Compound  Symmetry  System  Theory  Remark  Magnetic moment per atom [μB per atom]  lab value
Cu2MnSiSSe3  Cm  -  PBEsol+U+SOC  -  0.62  -
Co3Ni  P-6m2  +0.5% biaxial strain in the (0001) plane  DFT-PBEsol  -  1.39  -
Rb2MoOCl5  I4mm  on the lattice of K2MoOCl5  DFT-PBEsol  -  0.11  -
VMgN2  R-3m  spins alternating (11-20) planes  DFT-r2SCAN  -  0.00  -
RhCrF6  P-31c  on the lattice of CuRhF6  GAM  -  0.38  -
Ir4Fe5  I4/mmm  +3.6% shear strain between [110] and [001]  DFT-HSE06  not the ground state  1.78  -
Mo2VS6  C2/m  -  rev-vdW-DF2  -  0.02  -
Co3CdO4  R-3m  -  LDA+U  -  0.00  -
Al4CuCo3  P3m1  -  MS-B86bl  -  0.56  -
MnCu2F6  C2/m  -  DFT-r2SCAN  -  0.33  -
PtIrRaO6  P312  -  GAM  -  0.33  -
Co2EuSb2  I4/mmm  -  DFT-PBEsol  -  1.67  -
In3VO6  R3  spins alternating (0001) planes  DFT-r2SCAN  -  0.00  -
Ni4RhFe  Amm2  -  DFT-PBEsol  -  1.03  -
Gd2WO6  I-42m  -  DFT-PBEsol  -  1.56  -
PtVTiS6  Cm  -1% biaxial strain in the (010) plane  HSE06+D3(BJ)  -  0.11  -
Sn2V3TiGe2  P3m1  -  DFT-PBEsol  -  0.02  -
Bi2GdO4Cl  P4/mmm  -3% biaxial strain in the (001) plane, other dimensions held  LDA (VWN)  -  0.88  -
Cu3Pt2Co  Pmmm  +1% biaxial strain in the (001) plane  DFT-PBEsol  -  0.40  -
NiLi2O2  P-3m1  spins up-up-down  SOGGA  -  0.13  -
Fe6UGe6  P6/mmm  -  HSE12  -  1.34  -
RuTlRbF6  F-43m  on the lattice of KTlRuF6  DFT-PBEsol  -  0.22  -
NiIn2Co5  R3m  -  DFT-r2SCAN  -  1.22  -
NiCd2O3  P-3m1  spins up-up-down-down  DFT-PBEsol  -  0.00  -
UPS  I4/mmm  -  DFT (LDA)  -  0.51  UPS (P4/nmm): saturation moment per atom = 0.3433 μB (single crystal, 20 K, vibrating-sample magnetometry)
AlGa2Mn5  I4/mmm  -  HISS  not the ground state  2.16  -
Co2MnMg  R-3m  on the lattice of MgMnRh2  DFT-r2SCAN  -  0.69  -
CrAsSiO  Pmma  -  DFT-HSE06  -  0.83  -
Bi4CrTe7  C2/m  +0.8% biaxial strain in the (010) plane  DFT-PBEsol  -  0.33  -
TiTaHf2O8  C222  -  optPBE-vdW  -  0.08  -
MoNi7  Fm-3m  -1.5% biaxial strain in the (001) plane  DFT-PBEsol  -  0.17  -
NiCoW2Nb4  R-3m  +2% biaxial strain in the (0001) plane  DFT-PBEsol  -  0.10  -